Simulation summary

HfBa<sub>2</sub>O<sub>4</sub> [I4/mmm], under uniaxial strain of -3% in the [001] direction
functional: PET-OMat-S (machine-learned potential)
volume: 17 Å³/atom

In<sub>2</sub>Sc<sub>3</sub>N<sub>5</sub> [I4/mmm]
functional: GGA-PBEsol
volume: 12 Å³/atom

Hg<sub>2</sub>STe [R-3m]
functional: GGA-PBE
volume: 25 Å³/atom

Al3As2Sb [P3m1]
functional: PET-MAD-S 1.6 (machine-learned potential)
volume: 25 Å³/atom

maricite-type MnNaPO<sub>4</sub>
functional: r²SCAN
remark: not the ground state
volume: 12 Å³/atom
experiment: volume 11.46 Å³/atom (diffraction)

PdFe<sub>3</sub>Li<sub>3</sub>O<sub>8</sub> [R-3m]
functional: GGA-PBEsol
volume: 10 Å³/atom

AlAg<sub>2</sub>Co [P3m1], ferromagnetic
functional: GGA-PBE
volume: 15 Å³/atom

Co<sub>21</sub>Zr<sub>2</sub>B<sub>6</sub> [Fm-3m]
functional: GGA-PBE
volume: 10 Å³/atom
experiment: volume 10.26 Å³/atom (diffraction)

RbSnBr3 [Pm-3m]
functional: DFT-LDA
volume: 37 Å³/atom

Mo5B2Si [I4/mcm], at 7.5 GPa
functional: GGA-PBEsol
volume: 12 Å³/atom
experiment: Mo5B2Si (I4/mcm) at ambient pressure: volume 12.46 Å³/atom (diffraction)

ReMoS<sub>3</sub>Se [P3m1], biaxial ε<sub>∥</sub> = -1.5%, (0001) plane
functional: PBE+D3(BJ)
volume: 17 Å³/atom

α-LaC<sub>2</sub>, 6 GPa
functional: SevenNet-0 (machine-learned potential)
volume: 16 Å³/atom
experiment: LaC2 (I4/mmm) at ambient pressure: volume 16.95 Å³/atom (diffraction)

BN [P-6m2], under uniaxial strain of -1% in the [11-20] direction
functional: rev-vdW-DF2
volume: 9 Å³/atom
experiment: unstrained BN (F-43m): volume 5.91 Å³/atom (diffraction)

NbN [Fm-3m]
functional: GGA-PBE
volume: 11 Å³/atom
experiment: volume 10.50 Å³/atom (diffraction)

TaW2Mo3C6 [P3m1], +1.5% biaxial strain in the (0001) plane
functional: PET-MAD-S 1.6 (machine-learned potential)
volume: 11 Å³/atom

TiWN2 [P-6m2]
functional: GGA-PBEsol
volume: 10 Å³/atom